{"compound": "rhodium aluminide", "space_group": "P63/mmc", "method": "DFT-PBEsol", "incompressibility [GPa]": 190}
{"compound": "zinc-blende aluminium arsenide", "method": "GW (G0W0 from PBE)", "calculated band-gap energy [eV]": 2.07, "measured": "band gap = 2.2 eV (298 K)"}
{"compound": "NaCl-type sodium iodide", "method": "DFT-PBE", "average volume per atom [Å^3/atom]": 34.9, "measured": "volume = 33.90 Å³/atom (diffraction)"}
{"compound": "beryllium zinc sulfide (BeZnS2)", "space_group": "P-4m2", "method": "SCAN", "c13 [GPa]": 67.95, "c33 [GPa]": 139.3, "c44 [GPa]": 64.89, "Poisson's ratio ν_H in the Hill approximation": 0.266, "speed of sound (longitudinal, polycrystalline) [km s⁻¹]": 6.758, "polycrystalline shear wave velocity [km s⁻¹]": 3.818}
{"compound": "rock-salt lead monoselenide", "space_group": "Fm-3m", "method": "DFT-PBEsol", "direction-averaged lattice contribution to the thermal conductivity at 300 K [W/(m K)]": 1.908, "average κ_L at 300 K (isotopically pure) [W/(m K)]": 1.918, "measured": "thermal conductivity = 1.7 W/(m K) (cubic, single crystal, 300 K)"}
{"compound": "Ti-Mo compound TiMo", "space_group": "P21/m", "method": "DFT-PBE", "density of states within about 0.2 eV of the Fermi energy [states/eV per atom]": 1.132, "average Fermi velocity [10⁵ m/s]": 3.296}
{"compound": "V", "space_group": "Im-3m", "system": "at 3 GPa", "method": "DFT-PBEsol", "average volume per atom [Å^3/atom]": 12.8, "measured": "V (Im-3m) at ambient pressure: volume = 13.72 Å³/atom (diffraction)"}
{"compound": "C15 RbBi2", "system": "fixed KBi2 cell", "method": "DFT-PBEsol", "mean nearest-neighbour (NN) spacing [Å]": 3.517, "average Rb-site bond length (16 nearest neighbors) [Å]": 3.943}
{"compound": "ZnTe", "space_group": "F-43m", "system": "at 3 GPa", "method": "PET-OMAD-S (machine-learned potential)", "speed of sound (longitudinal, polycrystalline) [km s⁻¹]": 3.955, "polycrystalline shear wave velocity [km s⁻¹]": 1.962, "Debye temperature Θ_D from the average sound velocity [K]": 219.8, "measured": "ZnTe (F-43m) at ambient pressure: longitudinal speed of sound = 3.8 km/s (298 K), Debye temperature = 225.3 K (from elastic constants, ultrasonic elastic constants at low temperature)"}
{"compound": "NaSbSe2", "space_group": "R-3m", "method": "DFT-PBE", "calculated band-gap energy [eV]": 0.64, "measured": "NaSbSe2 (Fm-3m): band gap = 1.3 eV (298 K, approximate)"}
{"compound": "YTe", "space_group": "P-6m2", "method": "PBE+SOC", "density of states within about 0.2 eV of the Fermi energy [states/eV per atom]": 1.321, "average Fermi velocity [10⁵ m/s]": 2.718}
{"compound": "chalcopyrite CuTlSe2", "method": "DFT-PBEsol", "calculated band-gap energy [eV]": 0.00}
{"compound": "fcc copper", "system": "under biaxial strain of +1.5% in the (001) plane", "method": "DFT-PBEsol", "intrinsic resistivity at 300 K [μΩ-cm]": 1.7, "measured": "unstrained Cu (Fm-3m): resistivity = 1.724 μΩ cm (293 K)"}
{"compound": "zinc-blende boron monoarsenide", "system": "under biaxial strain of +1.2% in the (111) plane", "method": "WC", "calculated minimum direct band gap [eV]": 3.090, "measured": "unstrained BAs (F-43m): smallest direct gap = 4.12 eV (298 K, ellipsometry)"}
{"compound": "iridium boride (Ir2B)", "space_group": "Fm-3m", "method": "MACE-MPA-0 (machine-learned potential)", "average volume per atom [Å^3/atom]": 12.4}
{"compound": "TaV2CN2", "space_group": "P3m1", "method": "DFT-PBEsol", "minimum optical phonon frequency ω_min at the Γ point (imaginary modes negative) [cm⁻¹]": 161.9, "basal-plane ρ_e-ph at 300 K [μΩ-cm]": 15.92, "e-ph resistivity at 300 K (I ∥ c) [μΩ-cm]": 128.4, "dimensionless electron–phonon coupling λ_el-ph": 0.277, "conduction-electron mean free path at 300 K [nm]": 6.098}